crystal	symmetry	functional	remark	heat of formation [eV atom⁻¹]	experimental value
A15 Nb3Ga	Pm-3n	hybrid DFT (HSE06)	doubtful: it includes the strain energy of another functional's geometry	-0.26	-
AuPd4W	Pmmm, no. 47	SevenNet-0 (machine-learned potential)	-	-0.08	-
Mg4ZnIn5	P-1	rev-vdW-DF2	doubtful: it includes the strain energy of another functional's geometry	-0.02	-
Gd2GeO5	P21/c	DFT (PBEsol)	-	-2.93	-
Sn3Ni10	P63/m, no. 176	MACE-MPA-0 (machine-learned potential)	-	-0.12	-
WS2O	P6/mmm	vdW-DF2	doubtful: it includes the strain energy of another functional's geometry	-0.98	-
MgSrBaS2Br2	Cmcm, no. 63	hybrid DFT (HSE06)	-	-2.09	-
scheelite-type yttrium tantalate	-	DFT (PBEsol)	-	-3.35	YTaO4 (M' monoclinic, P2/c): formation enthalpy = -3.571 eV/atom (powder, 298 K, oxide melt solution calorimetry with literature oxide enthalpies)
CuNi3Fe2	P4/mmm, no. 123	DFT (r2SCAN)	-	-0.05	-
Hf2Ru6C	Fm-3m	MS1	doubtful: it includes the strain energy of another functional's geometry	-0.36	-
SnTe2	Pa-3	PET-MAD-S 1.6 (machine-learned potential)	-	-0.12	-
CsIBr	Cm, no. 8	DFT (r2SCAN)	-	-1.45	-